First-principles data

K$_{2}$PdBr$_{3}$F$_{3}$ [P3m1] / r2SCAN+rVV10 / density: 3.73 g/cm³ / cohesive energy: 3.09 eV/atom
Mn-Ni-Pt compound Mn$_{2}$NiPt [Pmmm] / r2SCAN meta-GGA / energy of formation: -0.51 eV per atom
silver yttrium telluride (AgYTe$_{2}$) [P$\bar{4}$2$_{1}$m] / r2SCAN+rVV10 / bulk modulus: 47 GPa
barium lanthanum selenide (BaLa$_{2}$Se$_{4}$) [I$\bar{4}$2d] / HSE06 hybrid DFT / computed band gap: 2.60 eV
SrBr2·2H2O [C2/m] / r2SCAN+rVV10 / volume: 18.2 Å³ per atom
barium copper tin selenide (BaCu$_{2}$SnSe$_{4}$) [Ama2] / DD-r2SCANH with spin-orbit coupling / computed band gap: 1.49 eV [experiment: band gap 1.72 eV (powder)]
TmCuW2O8 [P-1] / HSE06 hybrid DFT (remark: 4f levels left out) / computed least direct gap: 2.66 eV
Pt-Zn-Pb compound PtZnPb [Pnma] / r2SCAN meta-GGA / density: 13.44 g/cm³ / energy above competing phases: 129 meV/atom / cohesive energy: 3.62 eV/atom / states at Fermi level: 0.37 per eV per atom
CuFeSeS [Pna2$_{1}$] / r2SCAN meta-GGA / density: 4.89 g/cm³ / energy above competing phases: 20 meV/atom / cohesive energy: 3.95 eV/atom
BaKNb₂O₆ [P4/mmm] / DFT (PBE) / net moment: 0.00 μB per atom
lithium vanadium chloride (LiV$_{2}$Cl$_{5}$) [C222$_{1}$] / r2SCAN+U / density: 2.81 g/cm³ / energy above competing phases: 69 meV/atom
double perovskite Ba$_{2}$InTaO$_{6}$ / an optimally tuned hybrid (PBE-based) / tuned share of exact exchange at short range: 23.7 % / spread of the Wannier function that it's tuned on: 1.39 Å²
rubidium copper iron fluoride (Rb$_{2}$CuFeF$_{6}$) [Fm$\bar{3}$m] / r2SCAN meta-GGA / volume: 14.4 Å³ per atom
C$_{2}$H$_{6}$SBr$_{2}$ [P2$_{1}$/m] / r2SCAN+D4 / volume: 14.1 Å³ per atom
Cr3O8 [C2/m] / r2SCAN+rVV10 / shear modulus: 24.5 GPa / Young's modulus: 60.1 GPa
zirconium ruthenium telluride (Zr$_{6}$RuTe$_{2}$) [P$\bar{6}$2m] / DFT (PBE) / density: 7.66 g/cm³ / energy above competing phases: -1 meV/atom / cohesive energy: 6.01 eV/atom / states at Fermi level: 0.75 per eV per atom
B2O3 [C2] / r2SCAN meta-GGA / energy of formation: -2.51 eV per atom [experiment: B2O3 (phase not stated): formation enthalpy -1263.6 kJ/mol (298 K)]
Cs3SrBr5 [C2/c], temperature: 200 / Boltzmann equation in r2SCAN+rVV10 / mean width of the phonons, as a share of their frequency, at 200 K by the Boltzmann equation in r2SCAN: 5.2 % / share of the lattice thermal conductivity that is tunnelling between modes at 200 K by the Boltzmann equation in r2SCAN: 57 %
sodium barium copper oxide (NaBa$_{2}$CuO$_{4}$) [I4/mmm] / DFT (PBE) / computed least direct gap: 0.89 eV
Ta-Be compound Ta$_{2}$Be [I4/mcm] / DFT (PBE) / volume: 14.9 Å³ per atom
LuIr(BO$_{3}$)$_{2}$ [R$\bar{3}$] / HSE06 hybrid DFT / computed least direct gap: 4.11 eV
copper manganese telluride (Cu$_{2}$Mn$_{3}$Te$_{4}$) [I$\bar{4}$2m] / r2SCAN+rVV10 / computed least direct gap: 1.19 eV
Fe-Pt compound Fe$_{3}$Pt [Pm$\bar{3}$n] / DFT (PBE) / volume: 13.2 Å³ per atom [experiment: Fe3Pt (Pm-3m): volume 12.97 Å³/atom (diffraction)]
BaSr3SiI4 [C2/m] / HSE06, on r2SCAN+rVV10's cells / slope of the HSE06 band gap with pressure: -184 meV per GPa / HSE06 gap's slope with the logarithm of the volume: 3.07 eV
defect chalcopyrite MgGa$_{2}$Se$_{4}$ / r2SCAN meta-GGA / net moment: 0.00 μB per atom
mercury vanadium oxide (HgV$_{2}$O$_{6}$) [C2/c] / r2SCAN+rVV10 / volume: 12.0 Å³ per atom [experiment: HgV2O6 (Pbca): volume 11.81 Å³/atom (diffraction)]
rubidium nickel phosphide (Rb$_{2}$NiP$_{2}$) [Pmma] / r2SCAN meta-GGA / energy of formation: -0.52 eV per atom
Gd-Mg-Pd compound GdMgPd$_{2}$ [Fm$\bar{3}$m] / DFT (PBE) / bulk modulus: 85 GPa
Sn$_{16}$ICl$_{8}$F$_{55}$ [P4mm] / r2SCAN+rVV10 / shear modulus: 20 GPa / Young's modulus: 48 GPa
tantalum tungsten boride (TaW$_{3}$B$_{4}$) [Pm] / r2SCAN meta-GGA / energy of formation: -0.50 eV per atom
Cs2TlPCl6 [Fm-3m] / r2SCAN meta-GGA / net moment: 0.00 μB per atom
Cs2U2O7 [C2/m] / r2SCAN meta-GGA / energy of formation: -3.03 eV per atom [experiment: formation enthalpy -3225.5 kJ/mol (298.15 K, solution calorimetry)]